Computed values

Crystal	Symmetry	Case	Method	Result	expt.
Hf6C	P-31m	dilute Rh solute	r2SCAN	dissolution energy of rhodium 0.28 eV; rhodium solution energy E_sol at saturation 2.19 eV; volume change per Rh solute atom -10.1 Å^3	-
FeScSi	Pnma, orthorhombic	-	r2SCAN+rVV10	elongation of the Wulff shape 1; flatness of the minimum-surface-energy crystal shape 1.03; Wulff area fraction of the main facet family 32 %; average surface energy of the equilibrium crystal shape 1.98 J m⁻²; formation energy of a 5 nm nanoparticle -0.379 eV per atom; sphericity Ψ of the equilibrium particle shape 0.95	-
InTe (0001) surface	R3m, rhombohedral	-	r2SCAN+rVV10	surface energy σ 0.12 J m⁻²	-
MnBa2O4	Pnma, orthorhombic	-	r2SCAN	volume per atom 16.6 Å³ per atom	-
TiZr3N4	R-3m, rhombohedral	H interstitial	r2SCAN	Eb of one added H atom -1.49 eV; relaxation volume Ω_rel of an interstitial hydrogen atom 3.0 Å^3; M_tot(host cell + one H atom) − M_tot(host cell) 0.00 Bohr magnetons	-
ScBiTe3	R3m, rhombohedral	-	r2SCANh	volume per atom 33.1 Å³ per atom	-
Zn2HgSe3	Cc, monoclinic	-	HSE06	calculated minimum direct energy gap 1.44 eV; calculated band gap with SOC 1.31 eV	-
ZrSnO4	P2/c	-	r2SCAN0	net magnetic moment μ 0.00 Bohr magnetons per atom	-
Hf24Ge7O64C	P-42m, tetragonal	-	HSE06	calculated electronic band gap 6.09 eV	-
Hf3GeN2 (10-10) surface	P63/mmc, hexagonal	-	RPBE	adsorption energy of atomic hydrogen at the GGA-RPBE level -0.30 eV; adsorption energy of atomic nitrogen at the GGA-RPBE level -0.84 eV; RPBE adsorption energy difference E_ads(H) − E_ads(N) 0.542 eV	-
InAu (101) surface	Pnma, orthorhombic	-	RPBE	surface energy σ 0.39 J m⁻²	-
LiCa4B3N6	Im-3m	-	r2SCAN	volume per atom 12.7 Å³ per atom	volume = 12.86 Å³/atom (diffraction)